DFT results

When a neutral selenium vacancy (VSe) (site 2 of 2) in hexagonal CsRbSe4Y2 (P-6m2, no. 187) (simulation box of 32 atoms) is calculated with LDA, the calculated maximum bandgap in the neighbourhood of the Fermi energy is 1.403 eV and the calculated energy gap between occupied and unoccupied states is 0.028 eV.

We ran r²SCAN on cubic BiRhSe (P2_13, no. 198) and found that its calculated maximum bandgap in the neighbourhood of the Fermi energy is 0.432 eV and its calculated energy gap between occupied and unoccupied states is 0.432 eV.

When bromine replacing iodine (BrI) (next to 1 Ca and 2 Cd) in monoclinic CaCdI4 (C2/m, no. 12) (sublattice concentration 1/24) is calculated with rVV10, the calculated maximum bandgap in the neighbourhood of the Fermi energy is 1.897 eV and the calculated energy gap between occupied and unoccupied states is 1.897 eV.

We ran DSH on a neutral gallium vacancy (VGa) in orthorhombic Ga2SSe2 (Imm2, no. 44) (simulation box of 45 atoms) (remark: doubtful) and found that its calculated maximum bandgap in the neighbourhood of the Fermi energy is 1.245 eV.

We ran HSE06 on TiSi3O8 (Pmmm) and found that its calculated maximum bandgap in the neighbourhood of the Fermi energy is 2.703 eV and its calculated energy gap between occupied and unoccupied states is 2.703 eV.

In the lab, undoped CaO3Sn (R-3) shows a band gap of 4.4 eV (powder, optical absorption). When selenium replacing oxygen (SeO) in rhombohedral CaO3Sn (R-3, no. 148) (sublattice concentration 1/24) is calculated with evGW0@PBEsol, the calculated maximum bandgap in the neighbourhood of the Fermi energy is 4.196 eV and the calculated energy gap between occupied and unoccupied states is 4.196 eV.

We ran PBEsol on tetragonal Br4PdTl2 (P4/mmm, no. 123) (remark: doubtful) and found that its calculated maximum bandgap in the neighbourhood of the Fermi energy is 0.476 eV.

We ran HSE06 on orthorhombic Cd3MgS2Se2 (Amm2, no. 38) and found that its calculated maximum bandgap in the neighbourhood of the Fermi energy is 2.123 eV and its calculated energy gap between occupied and unoccupied states is 2.123 eV.

Measurements on O4Sr2Ti (I4/mmm) find an optical gap of 3.46 eV (from a Tauc plot for an indirect gap, at an unstated temperature, by diffuse reflectance, on a powder). When Ruddlesden-Popper O4Sr2Ti is calculated with optB88-vdW, the calculated maximum bandgap in the neighbourhood of the Fermi energy is 1.990 eV and the calculated energy gap between occupied and unoccupied states is 1.990 eV.

When orthorhombic Br2Cl2Cs2Pt (Pmm2, no. 25) is calculated with PBEsol, the calculated maximum bandgap in the neighbourhood of the Fermi energy is 1.882 eV and the calculated energy gap between occupied and unoccupied states is 1.882 eV.

We ran SOGGA11-X on hafnium replacing yttrium (HfY) in monoclinic KS4SiY (P2_1, no. 4) (sublattice concentration 1/4) and found that its calculated maximum bandgap in the neighbourhood of the Fermi energy is 2.811 eV, its calculated energy gap between occupied and unoccupied states is 2.743 eV, its M_tot per cell is 1 μB and its max. atomic spin moment ms is 0.600 μB.

We ran HSE06 on an ultrathin sheet of HfS2 and found that its calculated maximum bandgap in the neighbourhood of the Fermi energy is 2.184 eV and its calculated energy gap between occupied and unoccupied states is 2.184 eV.

We ran PBEsol on rhombohedral AcI6KNa2 (R3, no. 146) and found that its calculated maximum bandgap in the neighbourhood of the Fermi energy is 3.940 eV and its calculated energy gap between occupied and unoccupied states is 3.940 eV.

When monoclinic C4CsKN4Ni (C2/c, no. 15) is calculated with HSE03, the calculated maximum bandgap in the neighbourhood of the Fermi energy is 4.857 eV and the calculated energy gap between occupied and unoccupied states is 4.857 eV.

When a neutral zinc vacancy (VZn) (site 3 of 4) in rhombohedral Mg3Se7Zn4 (R3m, no. 160) (simulation box of 42 atoms) is calculated with BEEF-vdW, the calculated maximum bandgap in the neighbourhood of the Fermi energy is 1.434 eV and the calculated energy gap between occupied and unoccupied states is 0.000 eV.

We ran r²SCAN on orthorhombic Ba2O6SnTi (Amm2, no. 38) and found that its calculated maximum bandgap in the neighbourhood of the Fermi energy is 2.835 eV and its calculated energy gap between occupied and unoccupied states is 2.835 eV.